PET-OMat-S (machine-learned potential) gives V2CuSi [P4/mmm] a ΔEf of -0.24 eV per atom.
LDA+U gives Pb2Ti3O8 [C2/m] an electron band mass of 1.37 m_e.
PET-OMat-S+D3(BJ) (machine-learned potential) predicts that MgCdSn2P4 [I-4] has a volume per atom of 24.9 Å3/atom.
WC predicts that Mg2Pb3 [R-3m] (sheared by +3.6% between the [0001] and [11-20] axes) (remark: doubtful) has an average DOS within approximately ±0.2 eV of the Fermi level of 0.489 states/eV per atom.
r2SCAN gives FrKBr2 [R-3m] an electron band mass of 0.37 m_e.
HSE06 predicts that BaCaY4O8 [F-43m] has a calculated band gap of 5.26 eV.
HSE12 predicts that Mg2Cd2ZnTe5 [R3m] has a calculated minimum direct band gap of 2.322 eV.
PBEsol gives Pb2GaNbO6 [I4/m] an electron band mass of 0.27 m_e.
PBEsol predicts that SnSiC [P-3m1] (remark: without LO-TO splitting) has a highest Γ-point phonon frequency of 837 cm⁻¹.
PBEsol predicts that ScPtAl [P-62m] (cell parameters taken from ScPtGa) has an average DOS within approximately ±0.2 eV of the Fermi level of 0.652 states/eV per atom.
r2SCAN gives Hf4SnC2Se [P-6m2] a mass density of 11.68 g/cc, a mean nearest-neighbour (NN) spacing of 2.446 Å, a lattice parameter a of 3.387 Å, a unit cell dimension c of 13.39 Å and an avg. NN distance at the Hf site (3 neighbors) of 2.292 Å.
OFR2 predicts that BeZnS2 [Pmn2_1] has an electron band mass of 0.40 m_e.
PBEsol gives high-temperature barium metasilicate a low-frequency dielectric constant of 12.5. Measurements on BaSiO3 (P212121) find a static permittivity of 11.1 (polycrystal, 92.4% dense, Hakki-Coleman resonator).
rigid-ion Morse (force field) predicts that ilmenite-type zinc metasilicate (P = 2.5 GPa) has a volume per atom of 9.0 Å3/atom. As measured, ZnSiO3 (C2/c) at ambient pressure has a volume of 11.05 Å³/atom (diffraction).
HSE06 gives AgCuIn2S2Te2 [C2] a ΔEf of -0.47 eV per atom.
SG4 predicts that rock-salt zirconium carbide (uniaxially strained by +2% along [111]) has a volume per atom of 12.8 Å3/atom. In experiments on unstrained ZrC (Fm-3m), the volume is 12.98 Å³/atom (298 K, diffraction).
PET-OMat-S (machine-learned potential) predicts that TiSi2C3 [P3m1] has a ΔEf of -0.13 eV per atom.
PET-OMat-S+D3(BJ) (machine-learned potential) gives HfZr3Cl8 [R3m] an arithmetic mean of the Voigt and Reuss shear moduli of 27.70 GPa, an isotropic Young's modulus in the Voigt–Reuss–Hill (VRH) scheme of 68.02 GPa, an elastic constant C11 of 149.8 GPa, an elastic constant C12 of 17.37 GPa, an elastic constant C13 of 10.65 GPa and an elastic constant C33 of 49.28 GPa.
r2SCAN predicts that La3YO8 [Cm] (remark: without LO-TO splitting) has a highest Γ-point phonon frequency of 894 cm⁻¹.
PBEsol gives Zn2SeTe [R-3m] a calculated band gap of 0.00 eV. In the lab, ZnSe0.5Te0.5 (alloy, F-43m) shows a band gap of 2.12 eV.
HSE12s+SOC predicts that ZrTa2C [P6_3/mmc] has an average DOS within approximately ±0.2 eV of the Fermi level of 0.747 states/eV per atom.
PET-OMAD-S (machine-learned potential) gives Ba2Sr2Cd4Si3Ge [I4mm] (on the lattice of Ba2Sr2Mg4Si3Ge) a lowest zone-center optical phonon frequency (negative if imaginary) of 62.98 cm⁻¹.
TASK predicts that Sr2SSe [R-3m] has a calculated minimum direct band gap of 4.293 eV.
r2SCAN predicts that NaLiTe [F-43m] has a calculated band gap of 3.15 eV.